Relaxed structures from a DFT study of P on W's site in WS2 (P63/mmc)

They can include metastable forms and reference structures, such as a clean host or a free molecule. Learned potentials proposed many of the starting structures, and made any amorphous part.

A periodic cell (PS36W17, charge -2, atomic moments summing to 0.7 μB), relaxed in r2SCAN+rVV10 with forces of up to 0.11 eV/Å left:
54
Lattice="9.5115 0 0 4.7557 8.2372 0 0 0 12.4942" pbc="T T T"
S 4.764 0.908 1.517
S 11.092 6.421 1.526
S 1.573 0.907 1.605
S 7.938 0.918 1.608
S 3.159 3.656 1.562
S 6.344 3.668 1.567
S 9.502 3.659 1.604
S 4.763 6.401 1.571
S 7.945 6.419 1.555
W 3.219 1.813 3.116
W 6.279 1.826 3.118
P 9.545 1.868 3.074
W 4.742 4.564 3.116
W 7.913 4.61 3.115
W 11.103 4.62 3.116
W 6.365 7.288 3.116
W 9.519 7.328 3.115
W 12.65 7.27 3.12
S 1.579 0.905 4.62
S 7.926 0.909 4.634
S 9.502 3.657 4.62
S 4.763 0.906 4.713
S 3.158 3.655 4.669
S 6.345 3.67 4.663
S 4.765 6.4 4.663
S 7.946 6.418 4.676
S 11.09 6.418 4.706
S 3.168 1.827 7.789
S 6.342 1.826 7.786
S 9.51 1.829 7.789
S 4.754 4.575 7.789
S 7.926 4.573 7.79
S 11.094 4.573 7.789
S 6.337 7.319 7.79
S 9.511 7.321 7.79
S 12.681 7.323 7.786
W 1.589 0.918 9.35
W 6.345 3.661 9.35
W 11.103 6.41 9.35
W 4.761 0.92 9.351
W 7.931 0.918 9.351
W 3.174 3.663 9.351
W 9.515 3.663 9.352
W 4.758 6.41 9.353
W 7.93 6.41 9.351
S 3.167 1.827 10.914
S 6.343 1.826 10.915
S 9.51 1.827 10.912
S 4.755 4.573 10.913
S 7.923 4.572 10.911
S 11.095 4.574 10.912
S 6.339 7.321 10.912
S 9.512 7.32 10.911
S 12.68 7.322 10.915
